DFT results

Crystal, Space group, Theory, Result, measured
cubic BiPdLa, "F-43m, cubic", SCAN, bulk modulus 79 GPa, -
tetragonal NiMn, "P4/mmm, tetragonal", revPBE+D3, formation energy -0.16 eV/atom, -
orthorhombic barium magnesium tetrafluoride (BaMgF4), "Cmc2_1, orthorhombic", MS2, formation energy -3.72 eV/atom, -
B2 GaRu, "Pm-3m, cubic", OFR2, formation energy -0.27 eV/atom, "formation enthalpy = -70.8 kJ/mol (give or take 0.024, by direct synthesis calorimetry)"